Computed values

| Formula | Space group | measured | Theory | Remark | E_f [eV/atom] |
|---|---|---|---|---|---|
| CaBi2S3O | Cm | - | PBEsol | - | -1.1 |
| RbMg4PAs2 | P4/mmm | - | optPBE-vdW | - | -0.7 |
| RuCu | Pmma | - | SevenNet-l3i5 (machine-learned potential) | - | 0.4 |
| Cd5SnS4Se2 | P-3m1 | - | optB88-vdW | doubtful: it includes the strain energy of another functional's geometry | -0.7 |
| Li2BaAsP | I4mm | - | r²SCAN | - | -1.0 |
| HfSe2Cl2 | P-1 | - | optB88-vdW | doubtful: it includes the strain energy of another functional's geometry | -1.5 |
| AgPt7Ge2 | Cm | - | PBEsol | - | -0.2 |
| In4AlAs2P3 | Imm2 | - | PET-OMAD-S (machine-learned potential) | - | -0.2 |
| Hf4Al2CB | P-3m1 | - | PET-MAD-S 1.6 (machine-learned potential) | - | -0.6 |
| LiCuGa2Se4 | I-4 | - | r²SCAN+rVV10 | - | -0.8 |
| LaCu2Ga3 | P6/mmm | - | MACE-MPA-0 (machine-learned potential) | - | -0.4 |
| Zn3Al | I4/mmm | - | HSE06 | - | 0.0 |
| Ti3Mo3Ge2Si | P-62m | - | r²SCAN | - | -0.5 |
| Au5InP | P4/mmm | - | r²SCAN | - | 0.0 |
| AlIr2Sn2 | P-3m1 | - | r²SCAN+SOC | - | -0.4 |
| Lu3Ag2Al | P-3m1 | - | GAM | doubtful: it includes the strain energy of another functional's geometry | -0.1 |
| Zr4InC2Se | P-6m2 | - | SevenNet-0 (machine-learned potential) | - | -1.0 |
| InGaAl2Sb4 | P-42m | - | PBEsol | - | -0.1 |
| D019 Ni3In | - | formation enthalpy = -47.1 kJ/mol (at 298 K) | r²SCAN | - | -0.1 |
| Pd2InAl | Fm-3m | - | TPSS | - | -0.6 |
| B2Se2ClF | Amm2 | - | SevenNet-l3i5+D3(BJ) (machine-learned potential) | - | -0.8 |
| LaLuScAg3 | I4/mmm | - | vdW-DF-C09 | doubtful: it includes the strain energy of another functional's geometry | -0.3 |
| VFe2 | Immm | - | MACE-MPA-0 (machine-learned potential) | - | -0.1 |
| CsRb3Sr2Ca2As4 | Fmm2 | - | SevenNet-l3i5 (machine-learned potential) | - | -0.8 |
| Ge4RuP4 | P1 | - | r²SCAN | - | -0.3 |
| Li5TlO4 | P2/m | - | SevenNet-l3i5 (machine-learned potential) | - | -1.6 |
| Li2AgAsS4 | I-42m | - | r²SCAN+D4 | - | -0.7 |
| ordered Zn0.5Cd0.5Se | Pmc21 | - | PBEsol | - | -0.6 |
| Y10CuAu | I4/mmm | - | PBEsol | - | -0.1 |
| Cs2AuAs | Cmcm | - | PET-MAD-S 1.6 (machine-learned potential) | - | -0.6 |
| Ti2PtNiAl2 | P-6m2 | - | PET-OMat-S (machine-learned potential) | - | -0.7 |
| ordered IrIn0.5Ga0.5 | P4/mmm | - | MS2 | doubtful: it includes the strain energy of another functional's geometry | -0.3 |